{"compound": "SnBr₄ (stannic bromide)", "space_group": "C2/c, #15", "system": "at 8 GPa", "method": "r2SCAN+D3(BJ)", "calculated smallest direct gap [eV]": 2.387}
{"compound": "In4Ga2Te3Se3", "space_group": "P3m1", "method": "r2SCAN+D3(BJ)", "volume [Å³/atom]": 31}
{"compound": "B₄Ta₃W", "space_group": "P1̄, #2", "method": "SOGGA", "remark": "doubtful: it includes the strain energy of another functional's geometry", "energy of formation [eV/atom]": -0.8}
{"compound": "simple cubic elemental silicon", "system": "optimized from Pm-3m input geometry", "method": "DFT-LDA", "volume [Å³/atom]": 16, "measured": "Si (Fd-3m): volume = 20.02 Å³/atom (diffraction)"}
{"compound": "HgInSbSe", "space_group": "R3m, #160", "method": "rMS-RPBEl", "energy of formation [eV/atom]": -0.2}
{"compound": "RhCo", "space_group": "Pm-3m", "method": "r²SCAN", "calculated band gap [eV]": 0.0}
{"compound": "AlGeO₆Ta", "space_group": "P4₂nm, #102", "method": "MACE-MPA-0 (machine-learned potential)", "energy of formation [eV/atom]": -2.6}
{"compound": "AuSbSe", "space_group": "C2/m", "system": "on the lattice of AuSbTe", "method": "r²SCAN", "density of states within about 0.2 eV of the Fermi level [states/eV per atom]": 0.180}
{"compound": "Pb₃Se₂Te₂Zn", "space_group": "Cmmm, #65", "method": "GFN1-xTB (tight binding)", "remark": "without LO-TO splitting", "top optical phonon [cm-1]": 179}
{"compound": "As₃BiTe₆", "space_group": "P2₁/m, #11", "method": "HSEsol", "calculated band gap [eV]": 0.6}
{"compound": "Co₂IrNi₂", "space_group": "P4/n, #85", "method": "r²SCAN", "remark": "doubtful: two programs disagree under PBEsol", "net moment [μB/atom]": 1.2}
{"compound": "C₃TiV₃", "space_group": "R3m, #160", "system": "biaxial ε_∥ = +3%, (0001) plane", "method": "GGA-PBEsol", "density of states within about 0.2 eV of the Fermi level [states/eV per atom]": 0.719, "energy relative to the unstrained cell [meV/atom]": 20.60, "mean in-plane stress, positive in tension [GPa]": 10.81}
{"compound": "Ca5Pt4", "space_group": "C2/m", "method": "GGA-PBEsol", "volume [Å³/atom]": 23}
{"compound": "AlNi₄U", "space_group": "F4̄3m, #216", "method": "HSE", "density of states within about 0.2 eV of the Fermi level [states/eV per atom]": 0.617}
{"compound": "elpasolite Cl₆Cs₂NaYb", "system": "biaxial ε_∥ = -2.4%, (001) plane", "method": "r²SCAN", "mean electron mass [m_e]": 1.12}
{"compound": "Hf₃W", "space_group": "Immm, #71", "method": "PET-OMat-S (machine-learned potential)", "bulk modulus [GPa]": 112}
{"compound": "Ge₅Si₄Sn", "space_group": "Imm2, #44", "system": "[100], [001] shear strain component = +6.75%", "method": "GGA-PBEsol", "energy relative to the unstrained cell [meV/atom]": 19.49, "shear stress [GPa]": 4.048}
{"compound": "Mo₄S₆SeTe", "space_group": "P1, #1", "method": "B3PW91", "calculated smallest direct gap [eV]": 2.367}
{"compound": "Ca₃MgSi₆", "space_group": "Pm, #6", "method": "HSE", "density of states within about 0.2 eV of the Fermi level [states/eV per atom]": 0.101}
{"compound": "C₁₂H₃₀I₄N₂", "space_group": "C2/m, #12", "method": "GGA-PBEsol", "remark": "doubtful", "hole mass (harmonic mean over directions) [m_e]": 7.261}
{"compound": "Ti5Mo4Fe", "space_group": "P4/mmm", "method": "GGA-PBEsol", "volume [Å³/atom]": 15}
{"compound": "AlO₈RbSe₂", "space_group": "P3̄m1, #164", "system": "at 8 GPa", "method": "optB88-vdW", "mean electron mass [m_e]": 0.52}
{"compound": "Cu₂SSiTe₃Zn", "space_group": "Pc, #7", "method": "HSE", "calculated smallest direct gap [eV]": 1.244, "median energy of the optical transitions [eV]": 4.988}
{"compound": "AlC₃Cr₂Ta₂", "space_group": "P6₃/mmc, #194", "system": "+1% biaxial strain in (0001), no Poisson relaxation", "method": "MGGAC", "density of states within about 0.4 eV of the Fermi level [states/eV per atom]": 0.238, "spin polarisation near the Fermi level [%]": -14.75, "largest spin moment on one atom [μB]": 1.959}